We ran hybrid DFT (HSE06) on MgHN (space group Ama2) and found that its calculated band gap is 3.97 eV.

When BeS (space group P42/mnm) is calculated with hybrid DFT (HSE06), the calculated band gap is 4.31 eV. Experimentally, BeS (F-43m) has a band gap of 5.5 eV.

We ran LDA+SOC on cubic perovskite SrFeO3 (space group Pm-3m) and found that its calculated band gap is 0.00 eV. Measurements on SrFeO3 (Pm-3m) find a band gap of 0.0 eV (film, ellipsometry).

When YAgSSe (space group Cmm2) (+0.75% uniaxial strain parallel to [010]) is calculated with hybrid DFT (HSE06), the calculated band gap is 1.85 eV.

We ran HISS on Ag2InGaSSe3 (space group P1) and found that its calculated band gap is 1.86 eV.

We ran WC+SOC on Ta2Ru (space group I4/mmm) and found that its calculated band gap is 0.00 eV.

We ran hybrid DFT (HSE06) on AgAl4Si (space group R-3m) and found that its calculated band gap is 0.00 eV.

We ran PBEsol+DMFT on CdMnP (space group P4/nmm) and found that its calculated band gap is 0.00 eV.

We ran GW (G0W0@HSE06) on BP (space group P-6m2) (-3% strain along the [1-100] axis, no transverse cell relaxation) and found that its calculated band gap is 1.19 eV. Experimentally, unstrained BP (F-43m) has a band gap of 2.0 eV (300 K).

When RbBr3 (space group P-1) (cell parameters taken from KBr3) is calculated with B1WC, the calculated band gap is 2.75 eV.

When BaRh2Sn (space group R-3m) (+0.75% uniaxial strain parallel to [0001]) is calculated with DFT (r2SCAN), the calculated band gap is 0.00 eV.

We ran rSCAN on In2Sb2TeS3Se2 (space group Pm) and found that its calculated band gap is 1.06 eV.

When orthorhombic GeS (space group Pnma) (+1.6% uniaxial strain along [001], other dimensions held) is calculated with DFT (r2SCAN), the calculated band gap is 1.38 eV. In experiments on unstrained GeS (orthorhombic layered, Pnma), the band gap is 1.69 eV (80 K, optical absorption).

We ran hybrid DFT (HSE06) on RuRh2Pt (space group P4/mmm) and found that its calculated band gap is 0.00 eV.

We ran DD-RSH-CAM on β-Ga2Se3 and found that its calculated band gap is 2.43 eV. As measured, it has a band gap of 1.98 eV (β, 300 K, electrical).

We ran DFT-PBEsol on W2Cu (space group Fmmm) (cell parameters taken from W2Ag) and found that its calculated band gap is 0.00 eV.

We ran CAM-B3LYP on CdZnAl4O8 (space group F-43m) and found that its calculated band gap is 8.36 eV.

When AgIn2Sb (space group Cm) is calculated with HISS, the calculated band gap is 0.00 eV.

When AuCuGa2O4 (space group P-6m2) is calculated with SCAN0, the calculated band gap is 2.40 eV.

We ran hybrid DFT (HSE06) on V3Se (space group Pm-3n) (on the lattice of Nb3Se) and found that its calculated band gap is 0.00 eV.

When MnGaAl2 (space group I4/mmm) is calculated with hybrid DFT (HSE06), the calculated band gap is 0.00 eV.

We ran HISS on ordered Ga0.2In0.8As (space group Cm) and found that its calculated band gap is 0.90 eV. Experiment gives Ga0.2In0.8As (alloy, zinc blende, F-43m) a band gap of 0.55 eV (film, 77 K, photoluminescence).

When alpha-PbO2 (+1.2% shear, axes [001] and [100]) is calculated with hybrid DFT (HSE06), the calculated band gap is 0.36 eV. As measured, unstrained PbO2 (β, P42/mnm) has an optical gap of 1.7 eV.

When MgGeN2 (space group R3m) is calculated with hybrid DFT (HSE06), the calculated band gap is 1.52 eV. In the lab, MgGeN2 (Pna21) shows a band gap of 4.28 eV (film, optical transmittance).